DFT results

Within DFT-LDA, tetragonal PdNb6W (space group I4/mmm) is found to have a calculated VBM–CBM gap of 0.00 eV.
Within OFR2, tetragonal RuAl (ruthenium monoaluminide) (space group P4/mmm) is found to have a calculated VBM–CBM gap of 0.00 eV. When RuAl (Pm-3m) is measured, the band gap is 0 eV (metallic, no gap).